{"formula": "rock-salt SnSe", "sg": "Fm-3m", "case": "Co substituting for Sn, 3.7% Co", "xc": "HSE06", "remark": "doubtful", "calculated widest gap near the Fermi level [eV]": 0.604, "calculated gap between filled and empty levels [eV]": 0.604, "net spin moment of the cell [μB]": 3, "observed": "undoped SnSe (orthorhombic distorted rocksalt): band gap 0.9 eV"}
{"formula": "Mg₃CdO₄", "sg": "Cmmm, orthorhombic", "case": "Hg-on-Cd substitution, sublattice concentration 1/4", "xc": "HSE06", "calculated widest gap near the Fermi level [eV]": 3.238, "calculated gap between filled and empty levels [eV]": 3.238}
{"formula": "TiGe₃O₈", "sg": "P2/m, monoclinic", "xc": "HSE06", "calculated widest gap near the Fermi level [eV]": 3.098, "calculated gap between filled and empty levels [eV]": 3.098}
{"formula": "InAl₃As₃Sb", "sg": "Pm, monoclinic", "xc": "HSE06", "calculated widest gap near the Fermi level [eV]": 1.410, "calculated gap between filled and empty levels [eV]": 1.410}
{"formula": "Sr₂B₂S₅", "sg": "P1, triclinic", "case": "P-on-S substitution (site 5 of 5), sublattice concentration 1/20", "xc": "r2SCAN", "calculated widest gap near the Fermi level [eV]": 1.371, "calculated gap between filled and empty levels [eV]": 1.371}
{"formula": "In₂PSb", "sg": "P1, triclinic", "xc": "HSE06", "calculated widest gap near the Fermi level [eV]": 0.565, "calculated gap between filled and empty levels [eV]": 0.565}
{"formula": "hexagonal YGaO₃", "sg": "P6₃cm, hexagonal", "case": "Ti-on-Y substitution (site 1 of 2), sublattice concentration 1/6", "xc": "HSE06", "calculated widest gap near the Fermi level [eV]": 3.021, "calculated gap between filled and empty levels [eV]": 1.685, "net spin moment of the cell [μB]": 1, "largest spin moment on one atom [μB]": 0.896}
{"formula": "CsMnF₄", "sg": "P4/n, tetragonal", "xc": "LDA", "calculated widest gap near the Fermi level [eV]": 1.287, "calculated gap between filled and empty levels [eV]": 1.287}
{"formula": "AlTiTaO₆", "sg": "P4₂nm, tetragonal", "case": "neutral Ta-on-Al antisite, periodic cell with 36 atoms", "xc": "LDA", "remark": "doubtful: the moment doesn't fit the electron count, so bands are partly filled on this k-mesh", "calculated widest gap near the Fermi level [eV]": 1.997, "calculated gap between filled and empty levels [eV]": 0.000}
{"formula": "PdTl2Cl6", "sg": "Fm-3m", "case": "Al substituting for Tl, 1 in 8", "xc": "r2SCAN", "calculated widest gap near the Fermi level [eV]": 0.622, "calculated gap between filled and empty levels [eV]": 0.622}
{"formula": "beta-zinc oxalate", "case": "Ag-on-Zn substitution, sublattice concentration 1/4", "xc": "DD-r2SCANH", "remark": "doubtful", "calculated widest gap near the Fermi level [eV]": 3.807}
{"formula": "Bi2FeAlO6", "sg": "R-3", "case": "neutral Fe-on-Bi antisite, 40-atom cell", "xc": "PBE0", "remark": "not the ground state", "calculated widest gap near the Fermi level [eV]": 3.355, "calculated gap between filled and empty levels [eV]": 3.355, "net spin moment of the cell [μB]": 25, "largest spin moment on one atom [μB]": 4.178}
{"formula": "Sc2S3", "sg": "C2/c", "xc": "DD-RSH-CAM", "calculated widest gap near the Fermi level [eV]": 2.275, "calculated gap between filled and empty levels [eV]": 2.275, "observed": "Sc2S3 (Fddd): band gap 2.8 eV"}
{"formula": "SrBiO₃", "sg": "R3, rhombohedral", "case": "neutral Sr vacancy (site 1 of 2), periodic cell with 30 atoms", "xc": "HSE06", "remark": "doubtful: the moment doesn't fit the electron count, so bands are partly filled on this k-mesh", "calculated widest gap near the Fermi level [eV]": 0.795, "calculated gap between filled and empty levels [eV]": 0.000, "net spin moment of the cell [μB]": 1, "largest spin moment on one atom [μB]": 0.128}
{"formula": "tetragonal germanium dioxide", "case": "Ru-on-Ge substitution, sublattice concentration 1/8", "xc": "DD-RSH-CAM", "calculated widest gap near the Fermi level [eV]": 4.705, "calculated gap between filled and empty levels [eV]": 4.705, "net spin moment of the cell [μB]": 2, "largest spin moment on one atom [μB]": 1.411, "observed": "undoped GeO2 (rutile, P42/mnm): band gap 4.68 eV"}
{"formula": "Cd₃Zn₅S₅Se₃", "sg": "Pm, monoclinic", "case": "Mg-on-Zn substitution (site 3 of 5), sublattice concentration 1/10", "xc": "HSE06", "calculated widest gap near the Fermi level [eV]": 2.136, "calculated gap between filled and empty levels [eV]": 2.136}
{"formula": "Ga₂Se₂Te", "sg": "I4₁md, tetragonal", "case": "Ni-on-Ga substitution, sublattice concentration 1/16", "xc": "HISS", "remark": "doubtful", "calculated widest gap near the Fermi level [eV]": 1.741}
{"formula": "InGa₂Al₅N₈", "sg": "Pmm2, orthorhombic", "xc": "LDA", "calculated widest gap near the Fermi level [eV]": 1.647, "calculated gap between filled and empty levels [eV]": 1.647}
{"formula": "Sn₃PtS₆Te₂", "sg": "Cm, monoclinic", "case": "neutral Te vacancy (next to 1 Pt and 2 Sn), periodic cell with 24 atoms", "xc": "B1WC", "calculated widest gap near the Fermi level [eV]": 0.820, "calculated gap between filled and empty levels [eV]": 0.820}
{"formula": "H₂FePO₅", "sg": "C2/c, monoclinic", "xc": "GW (G0W0@r2SCAN)", "remark": "not the ground state", "calculated widest gap near the Fermi level [eV]": 3.664, "calculated gap between filled and empty levels [eV]": 3.664}
{"formula": "WZ indium arsenide", "case": "Y-on-In substitution, sublattice concentration 1/18", "xc": "HSE06", "calculated widest gap near the Fermi level [eV]": 0.617, "calculated gap between filled and empty levels [eV]": 0.617, "observed": "InAs (wurtzite, P63mc): band gap 0.44 eV (nanostructure, 300 K, polarized photocurrent spectroscopy)"}
{"formula": "gallium tantalate", "sg": "Pnc2, orthorhombic", "case": "neutral O vacancy (next to 2 Ga and 1 Ta), periodic cell with 24 atoms", "xc": "HSE06", "calculated widest gap near the Fermi level [eV]": 2.920, "calculated gap between filled and empty levels [eV]": 2.920, "observed": "undoped GaTaO4 (P2/c): band gap 4.61 eV (powder, diffuse reflectance)"}
{"formula": "Ag₂InBSe₄", "sg": "I4̄, tetragonal", "case": "Ti-on-In substitution, sublattice concentration 1/4", "xc": "PBEsol", "remark": "doubtful", "calculated widest gap near the Fermi level [eV]": 0.652}
{"formula": "Hf₂ZrTiO₈", "sg": "C2/m, monoclinic", "case": "neutral Zr-on-Hf antisite, periodic cell with 36 atoms", "xc": "GW (G0W0@r2SCAN)", "calculated widest gap near the Fermi level [eV]": 4.113, "calculated gap between filled and empty levels [eV]": 4.113}
{"formula": "In2GaP3", "sg": "Cm", "case": "Si substituting for P (site 1 of 6), 16.7% Si", "xc": "vdW-DF-cx", "calculated widest gap near the Fermi level [eV]": 0.320, "calculated gap between filled and empty levels [eV]": 0.000}
{"formula": "MgHg₃Te₄", "sg": "Pmn2₁, orthorhombic", "case": "neutral Te-on-Hg antisite (site 2 of 2), periodic cell with 32 atoms", "xc": "GW (G0W0@r2SCAN)", "calculated widest gap near the Fermi level [eV]": 0.804, "calculated gap between filled and empty levels [eV]": 0.804}
{"formula": "silver tetracyanoborate", "sg": "P4̄3m, cubic", "case": "W-on-Ag substitution, sublattice concentration 1/4", "xc": "HSE06", "calculated widest gap near the Fermi level [eV]": 2.227, "net spin moment of the cell [μB]": 1, "largest spin moment on one atom [μB]": 0.259}
{"formula": "HfGe₂SiO₈", "sg": "Pm, monoclinic", "case": "neutral Si vacancy, periodic cell with 48 atoms", "xc": "DD-r2SCANH", "remark": "doubtful", "calculated widest gap near the Fermi level [eV]": 3.003}
{"formula": "AsS2", "sg": "P21", "xc": "GW (G0W0@r2SCAN)", "calculated widest gap near the Fermi level [eV]": 2.304, "calculated gap between filled and empty levels [eV]": 2.304}
{"formula": "Ga₃Al₂P₃Sb₂", "sg": "Cm, monoclinic", "case": "As-on-P substitution (site 2 of 2), sublattice concentration 1/9", "xc": "PBEsol+D3(BJ)", "calculated widest gap near the Fermi level [eV]": 0.496, "calculated gap between filled and empty levels [eV]": 0.496}
{"formula": "MgCd₂SeTe₂", "sg": "P1, triclinic", "case": "Sb-on-Se substitution (next to 2 Cd and 2 Mg), sublattice concentration 1/6", "xc": "HSE06", "calculated widest gap near the Fermi level [eV]": 0.724, "calculated gap between filled and empty levels [eV]": 0.671, "net spin moment of the cell [μB]": 1, "largest spin moment on one atom [μB]": 0.421}
{"formula": "HMnOCl", "sg": "Cmc2₁, orthorhombic", "xc": "DD-RSH-CAM", "calculated widest gap near the Fermi level [eV]": 6.269, "calculated gap between filled and empty levels [eV]": 6.269, "largest spin moment on one atom [μB]": 4.528}